Simulation summary

Task: estimate the DFT-PBEsol result for ZrHfNiSi₃ (zirconium hafnium nickel silicide) [Amm2, no. 38].
Answer: ΘD (elastic) 388.6 K

Task: estimate the DFT-r2SCAN result for CdAu₂GeTe₄ [I4̄2m, no. 121].
Answer: density ρ 7.147 g cm⁻³, ⟨dNN⟩ 2.697 Å, lattice parameter a 6.372 Å, c lattice constant 12.47 Å and average distance from the Ge site to its 4 nearest neighbors 2.652 Å

Task: estimate the SevenNet-0 (machine-learned potential) result for BaInGe [Pnma].
Answer: average volume per atom 31.0 Å^3/atom

Q: What does DFT-PBEsol give for Cs₂B₂ZrO₆ [R3̄m, no. 166] (remark: doubtful: it relaxed to a cell whose proportions differ from the given one's by over 8%)?
A: The conduction-band effective mass is 0.99 m_e.

Q: What does HSE12 give for Ag₇Sn intermetallic [Fm3̄m, no. 225]?
A: The theoretical band gap is 0.00 eV.

Q: What does DFT-HSE06 give for Ti3Ir2AgGaAl2 [Amm2]?
A: The density of states within about 0.2 eV of the Fermi energy is 0.189 states/eV per atom.

Q: What does DFT-PBEsol give for AlPSe₄ [I4̄, no. 82]?
A: The static dielectric constant κ is 10.0.

Task: estimate the PET-MAD-S 1.6 (machine-learned potential) result for Ga₅InP₃Sb₃ [P3m1, no. 156] (-1% isotropic strain within the (112̄0) plane) (remark: without LO-TO splitting).
Answer: highest-frequency Γ mode without LO–TO splitting 370 cm⁻¹

Q: What does DFT-r2SCAN give for Y₂Co₂Te (yttrium cobalt telluride) [P6̄m2, no. 187] (remark: doubtful)?
A: The lowest q = 0 optical phonon frequency ν_opt (minus sign if imaginary) is 89.99 cm⁻¹.

Task: estimate the GAM result for CaTa2O6 [P4/mmm].
Answer: average volume per atom 13.7 Å^3/atom
As measured, CaTa2O6 (Pnma) has a volume of 12.41 Å³/atom (diffraction).

Q: What does DFT-HSE06 give for KNaTiF₆ (potassium sodium titanium fluoride) [P312, no. 149]?
A: The average volume per atom is 16.9 Å^3/atom.

Task: estimate the r²SCAN+D4 result for RbO₂Cl [Cmcm, no. 63] (+1% isotropic strain within the (001) plane) (remark: without LO-TO splitting).
Answer: highest-frequency Γ mode without LO–TO splitting 830 cm⁻¹

Q: What does DFT-PBEsol give for AgCu₈ intermetallic [I4/mmm, no. 139]?
A: The K0 is 160 GPa.

Q: What does DFT-PBEsol give for AgNi₂Ga intermetallic [P4/mmm, no. 123] (remark: doubtful)?
A: The Fermi velocity averaged over the Fermi surface is 3.348 10⁵ m/s.

Task: estimate the PET-OMAD-S (machine-learned potential) result for Sc₂MoAl₃ intermetallic [R3̄m, no. 166].
Answer: modulus of rigidity (Hill average) 51.62 GPa, Hill Young's modulus EH 131.4 GPa, C11 156.7 GPa, C12 56.97 GPa, C13 63.40 GPa and C33 191.4 GPa

Q: What does DFT-PBEsol give for Y₂CuSn intermetallic [P4/mmm, no. 123]?
A: The ΘD (elastic) is 245.2 K.

Task: estimate the PET-MAD-S 1.6 (machine-learned potential) result for TiAl₂ intermetallic [Cmmm, no. 65] (-2% isotropic strain within the (100) plane).
Answer: strain energy 8.511 meV per atom and average in-plane stress (tensile positive) -4.485 GPa

Task: estimate the DD-RSH-CAM result for Au₂RbK₂CsP₂ [Pm, no. 6] (+2% (001) biaxial strain, out-of-plane dimension fixed).
Answer: theoretical band gap 1.91 eV

Q: What does DFT-r2SCAN give for Mg₂BeS₃ (magnesium beryllium sulfide) [Cc, no. 9] (+4.5% shear, axes [010] and [001]) (remark: without LO-TO splitting)?
A: The highest-frequency Γ mode without LO–TO splitting is 518 cm⁻¹.

Q: What does PET-OMAD-S+D3(BJ) (machine-learned potential) give for ScSI [R3̄m, no. 166]?
A: The modulus of rigidity (Hill average) is 13.43 GPa, the Hill Young's modulus EH is 35.85 GPa, the C11 is 60.00 GPa, the C12 is 40.41 GPa, the C13 is 21.59 GPa and the C33 is 47.73 GPa.

Q: What does DFT-HSE06 give for Ni₂WCu intermetallic [P4/mmm, no. 123] (remark: doubtful: it includes the strain energy of another functional's geometry)?
A: The ΔHf is 0.13 eV atom⁻¹.

Task: estimate the DFT-HSE06 result for SnPb₄STe₄ [R3̄m, no. 166] (+2% (101̄0) biaxial strain, out-of-plane dimension fixed).
Answer: theoretical band gap 0.73 eV

Q: What does DFT-PBEsol give for ZrSc₃Fe₂Pd₂ intermetallic [I4mm, no. 107]?
A: The theoretical band gap is 0.00 eV.

Task: estimate the DFT-HSE06 result for ZnS (zinc sulfide) [P3m1, no. 156] (-1% isotropic strain within the (101̄0) plane).
Answer: average volume per atom 19.7 Å^3/atom
Experimentally, unstrained ZnS (10-layer polytype, P63mc) has a volume of 19.76 Å³/atom (diffraction).

Q: What does DFT-PBEsol give for wurtzite CdSe (+1% isotropic strain within the (101̄0) plane)?
A: The strain energy is 1.214 meV per atom and the average in-plane stress (tensile positive) is 0.694 GPa.

Q: What does DFT-PBEsol give for SrPbSn₂O₆ (strontium lead tin oxide) [R3, no. 146] (-1.6% axial strain in the [0001] direction)?
A: The strain energy is 0.890 meV per atom and the applied uniaxial stress (σ > 0 for tension) is -1.194 GPa.

Q: What does DFT-r2SCAN give for NbTaSi₂C₄ [P3m1, no. 156] (-3% isotropic strain within the (101̄0) plane)?
A: The c lattice constant is 10.74 Å, the density ρ is 6.663 g cm⁻³, the ⟨dNN⟩ is 1.919 Å, the minimum first-shell coordination distance d_min of Si is 1.873 Å, the distance from silicon to the furthest atom in its first coordination sphere is 1.944 Å and the strain along the (101̄0) plane normal is 1.833 %.

Q: What does DFT-r2SCAN give for Li₅AuO₄ (lithium gold oxide) [C2/m, no. 12]?
A: The theoretical band gap is 2.44 eV.

Q: What does DFT-PBEsol give for GaRbBr₂Cl [P1̄, no. 2]?
A: The average ε∞ is 2.978 and the static refractive index n(0) averaged over directions is 1.726.

Q: What does DFT-HSE06 give for HgZn4Te5 [I-4m2] (at 6 GPa)?
A: The average volume per atom is 27.3 Å^3/atom.

Q: What does DFT-PBEsol give for MgCN₂ [R3̄m, no. 166] (+2% isotropic strain within the (0001) plane)?
A: The theoretical direct band gap is 4.344 eV.

Task: estimate the DFT-r2SCAN result for HgCd₂SSe₂ [P1, no. 1].
Answer: average nearest-neighbor distance around Hg (CN = 4) 2.649 Å